[r2SCAN+U] NbWO4 [P2/c]: volume = 11.8 Å³ per atom
[r²SCAN] Zn2Sc2O5 [P21]: volume = 11.8 Å³ per atom
[r2SCAN+rVV10] YBiS3 [P2_1/m], spin polarisation off: volume = 23.8 Å³ per atom
[r²SCAN] Ti2Mo3Al5 [C2/m]: volume = 15.3 Å³ per atom
[r²SCAN] LaCdBiO [P4/nmm]: volume = 24.0 Å³ per atom
[r²SCAN] MnCoGe2 [Pmn21]: volume = 14.1 Å³ per atom
[r²SCAN] TiO2 (titania) [C2/c]: volume = 16.1 Å³ per atom [expt.: TiO2 (P42/mnm): volume 10.41 Å³/atom (diffraction)]
[r2SCAN+U] Y3MnO6 [Ibca]: volume = 13.9 Å³ per atom